HSE06 run on CaIrO3-type MgSiO₃ finished: computed energy band gap = 7.1 eV [expt.: MgSiO3 (enstatite, Pbca): band gap 8.8 eV (300 K, normal-incidence specular reflectance)]
LDA run on Ta3Au in Pm-3n, on the lattice of Hf3Au finished: computed energy band gap = 0.0 eV [expt.: unstrained Ta3Au (A15, Pm-3n): band gap 0 eV (a metal, no gap)]
r2SCAN run on HfTiSn₂C₄ in P3m1, No. 156 finished: computed energy band gap = 1.3 eV
HSE06 run on Ta₅Mo in P3̄m1, No. 164 finished: computed energy band gap = 0.0 eV
r²SCAN+rVV10 run on Cs₂NiF₅ in P4/mmm, No. 123, uniaxial strain ε = -1.2% along [001] finished: computed energy band gap = 1.4 eV
HSE06 run on CaInN in P4/nmm, No. 129, at the lattice parameters of SrInN finished: computed energy band gap = 0.0 eV
AM05 run on LaSeO₃H in P2₁/m, No. 11 finished: computed energy band gap = 2.9 eV
HSE06 run on BaCaNi in P2₁/m, No. 11, +2% uniaxial deformation along [100], cell otherwise fixed finished: computed energy band gap = 0.0 eV
TPSS run on SrCuSi in P4/nmm, No. 129 finished: computed energy band gap = 0.0 eV
PBEsol run on Sr2ZnI6 in C2/m finished: computed energy band gap = 2.0 eV
r²SCAN+D3(BJ)-ATM run on Cd₃SSe₂ in P3m1, No. 156 finished: computed energy band gap = 1.1 eV
HSE06 run on GeSi₂C₃ in Cm, No. 8, (001) plane strained biaxially by +1% finished: computed energy band gap = 1.2 eV
PBEsol run on PtRhAl₂ in I4/mmm, No. 139 finished: computed energy band gap = 0.0 eV
HSE06 run on Mn₆InGaC₂ in Fm3̄m, No. 225, uniaxial strain ε = +2% along [001] finished: computed energy band gap = 0.0 eV
HSE06 run on TiSe₂ in Fd3̄m, No. 227 finished: computed energy band gap = 0.0 eV [expt.: TiSe2 (1T, normal state (1x1x1), P-3m1): band gap 0.08 eV (300 K, ARPES)]
HSE06 run on Mg₂ZnO₃ in Immm, No. 71 finished: computed energy band gap = 4.7 eV